[DFT-HSE06] rhombohedral MgHfP₂ in R-3m: density = 5.88 g/cm³, energy above competing phases = 32 meV/atom
[DFT-r2SCAN] KLiMn2P2 in P4/nmm: volume = 19.5 Å³ per atom
[r2SCAN+U] Ca2MnTeO6 in R-3: largest atomic moment = 4.20 μB, magnetisation = 0.00 T, lead of parallel spins over the best other order = -19.4 meV per magnetic atom
[r2SCAN+rVV10] tetragonal TlNi₂Se₂ in I4/mmm: density = 8.10 g/cm³, energy above competing phases = 40 meV/atom, cohesive energy = 3.82 eV/atom, states at Fermi level = 0.50 per eV per atom
[r2SCAN+rVV10] rhombohedral Bi₂SnTe₄ in R-3m: shear modulus = 21 GPa, Young's modulus = 52 GPa
[DFT-r2SCAN] monoclinic Rb₄CO₂(C₂O₄)₂ in P2/m: energy of formation = -1.59 eV per atom
[HSEsol] K2LiLuP2 in Ibam: calculated least direct gap = 2.11 eV, density = 3.39 g/cm³, energy above competing phases = 14 meV/atom
[DFT-r2SCAN] hexagonal Cs₂CdGe in P6₃/mmc: energy of formation = -0.10 eV per atom
[DFT-r2SCAN] orthorhombic Lu₂B₃ in Cmcm: shear modulus = 107 GPa, Young's modulus = 242 GPa
[DFT-PBE] CrIr3 in P63/mmc: calculated band gap = 0.00 eV
[DFT-r2SCAN] Sr2Zn9Ga8 in R-3m: density = 6.54 g/cm³, energy above competing phases = 127 meV/atom, cohesive energy = 2.23 eV/atom, states at Fermi level = 0.28 per eV per atom
[DFT-r2SCAN] orthorhombic CoBeB in Cmcm: density = 5.64 g/cm³
[DFT-PBE] CaFe3Ti4O12 in Im-3: net moment = 0.00 μB per atom
[DFT-PBE] tetragonal UGeSe in P4/nmm: density = 9.90 g/cm³, energy above competing phases = 27 meV/atom, cohesive energy = 4.99 eV/atom, states at Fermi level = 1.69 per eV per atom [measured: density 9.86 g/cm³ (tetragonal, calculated from X-ray lattice parameters)]
[r2SCAN+rVV10] hexagonal K₅NaP₂ in P-6m2, gap: G0W0, wavelength: 589, thickness: 500: calculated Kane energy of the transition across the least direct gap = 0.10 eV
[r2SCAN+rVV10] rhombohedral Lu₃Ag₃Sn₂Se₈ in R-3m: density = 7.46 g/cm³, energy above competing phases = 54 meV/atom, cohesive energy = 4.33 eV/atom
[DFT-HSE06] cubic Ba₂MgF₆ in Fm-3m: calculated band gap = 8.69 eV
[r2SCAN+U+rVV10] triclinic LaFeI₅Br in P1: volume = 39.7 Å³ per atom
[r2SCANh] monoclinic Li₃B₁₃N₁₄ in Pm: energy of formation = -1.26 eV per atom
[DFT-r2SCAN] cubic CoPt₂Se₄ in Fd-3m: largest atomic moment = 1.71 μB, magnetisation = 0.00 T, size of the spin polarisation at Fermi level = 0.0 %, lead of parallel spins over the best other order = -24 meV per magnetic atom
[DFT-r2SCAN] Rb2HfS3 in C2/m: calculated least direct gap = 2.94 eV
[DFT-r2SCAN] hexagonal Ba₅CdSn₃ in P6₃/mcm: net moment = 0.00 μB per atom
[DFT-r2SCAN] monoclinic Ag₃P₃H₄ in C2/c: energy of formation = 0.04 eV per atom
[DFT-PBE] spinel magnesium scandium sulfide: net moment = 0.00 μB per atom
[DFT-r2SCAN] orthorhombic Mn₂Fe₈C in Cmmm: net moment = 2.41 μB per atom
[a learned potential, at 300 K with vibrations, on a structure that the potential relaxed and DFT didn't] M′-samarium tantalate: volume at 300 K with vibrations by a learned potential = 12.80 Å³ per atom
[DFT-PBE] K2NiH7 in R-3m: volume = 13.3 Å³ per atom
[r2SCAN+rVV10] rhombohedral SrVF₆ in R-3: density = 4.30 g/cm³, energy above competing phases = -56 meV/atom, cohesive energy = 5.16 eV/atom
[PBEsol, fully quasi-harmonic] monoclinic Ba₃Be₂Si₂O₉ in C2: mean linear thermal expansion at 300 K in the full quasi-harmonic approximation by PBEsol = 13.7 10⁻⁶/K
[DFT-r2SCAN] tetragonal Tl₄MoO₅ in I-4: net moment = 0.00 μB per atom
[r2SCAN+U] orthorhombic lutetium manganite in Pnma: largest atomic moment = 3.34 μB, magnetisation = 0.85 T, lead of parallel spins over the best other order = 5 meV per magnetic atom [measured: ordered moment 3.37 μB (for Mn, 8 K, neutron powder diffraction)]
[DFT-r2SCAN] rhombohedral LiNdS₂ in R-3m: density = 4.03 g/cm³, energy above competing phases = 19 meV/atom